Simulation summary

A substitutional calcium impurity at the silver site (CaAg) in chalcopyrite AgAlS2 (1 in 8) was studied in hybrid DFT (HSE06), where its calculated largest energy gap near the Fermi level equals 2.953 eV and its calculated E_LUMO − E_HOMO equals 0.000 eV. As measured, undoped AgAlS2 (I-42d) has a band gap of 3.19 eV (single crystal, 300 K, thermoreflectance).

Cd5ZnSe2Te4 (P3m1) was studied in DD-RSH-CAM, where its calculated largest energy gap near the Fermi level equals 1.406 eV and its calculated E_LUMO − E_HOMO equals 1.406 eV.

Within hybrid DFT (HSE06), As substituting for N (next to 2 Sc and 4 Y) in Y3Sc2InN6 (P2/m) (1 in 12) is found to have a calculated largest energy gap near the Fermi level of 1.223 eV and a calculated E_LUMO − E_HOMO of 1.223 eV.

A neutral boron vacancy (VB) (site 5 of 5) in Ga2B5P6Sb (R3m) (42-atom cell) was studied in DFT (r2SCAN) (remark: doubtful: a label or description may not fit the structure that was computed), where its calculated largest energy gap near the Fermi level equals 0.280 eV and its calculated E_LUMO − E_HOMO equals 0.000 eV.

A substitutional germanium impurity at the antimony site (GeSb) in NaBeSb (P63/mmc) (1 in 8) was studied in HSEsol, where its calculated largest energy gap near the Fermi level equals 1.192 eV and its calculated E_LUMO − E_HOMO equals 0.000 eV.

CaCl2 (Pbcn) was studied in hybrid DFT (HSE06), where its calculated largest energy gap near the Fermi level equals 7.055 eV and its calculated E_LUMO − E_HOMO equals 7.055 eV. As measured, CaCl2 (Pnnm) has a band gap of 10.5 eV (single crystal, XPS and quantum yield).

A substitutional molybdenum impurity at the tin site (MoSn) in cassiterite (SnO2) (1 in 8) was studied in DFT (r2SCAN), where its calculated largest energy gap near the Fermi level equals 1.023 eV and its calculated E_LUMO − E_HOMO equals 0.000 eV. As measured, undoped SnO2 (P42/mnm) has a band gap of 3.5 eV (approximate).

Mg2PbSnSe4 (Pmm2) was studied in PBE0-1/3, where its calculated largest energy gap near the Fermi level equals 2.083 eV and its calculated E_LUMO − E_HOMO equals 2.083 eV.

Within DFT (PBEsol), a substitutional tin impurity at the silicon site (SnSi) in Ge3Si3N8 (P-6) (1 in 6) is found to have a calculated largest energy gap near the Fermi level of 2.723 eV and a calculated E_LUMO − E_HOMO of 2.723 eV.

GaAlS3 (Pnma) was studied in hybrid DFT (HSE06), where its calculated largest energy gap near the Fermi level equals 3.813 eV and its calculated E_LUMO − E_HOMO equals 3.813 eV.

Within hybrid DFT (HSE06), a neutral sulfur vacancy (VS) (site 2 of 2) in Pb5S4Te (Immm) (30-atom cell) is found to have a calculated largest energy gap near the Fermi level of 0.410 eV and a calculated E_LUMO − E_HOMO of 0.410 eV.

Within DD-PBE0, a neutral Sn-on-Ge antisite in SnGe2N4 (I-42d) (28-atom cell) is found to have a calculated largest energy gap near the Fermi level of 2.539 eV and a calculated E_LUMO − E_HOMO of 2.539 eV.

Within hybrid DFT (HSE06), a substitutional chlorine impurity at the sulfur site (ClS) (site 3 of 3) in Mg2Pb2S3Se (Pm) (1 in 12) is found to have a calculated largest energy gap near the Fermi level of 1.104 eV and a calculated E_LUMO − E_HOMO of 0.000 eV.

Pb substituting for Bi in a sheet of NiBi2F8 (1 in 6) was studied in hybrid DFT (HSE06) (remark: not the ground state), where its calculated largest energy gap near the Fermi level equals 3.152 eV, its calculated E_LUMO − E_HOMO equals 1.442 eV, its total spin magnetic moment of the cell equals 7 μB and its highest spin magnetic moment among all atomic sites equals 1.802 μB.

Within TM, neutral interstitial selenium (Se_{i}) in Cd2HgSe3 (Cm) (30-atom cell) is found to have a calculated largest energy gap near the Fermi level of 0.270 eV and a calculated E_LUMO − E_HOMO of 0.270 eV.

CuHgF5 (C2/m) was studied in SCAN0 (remark: doubtful), where its calculated largest energy gap near the Fermi level equals 3.520 eV.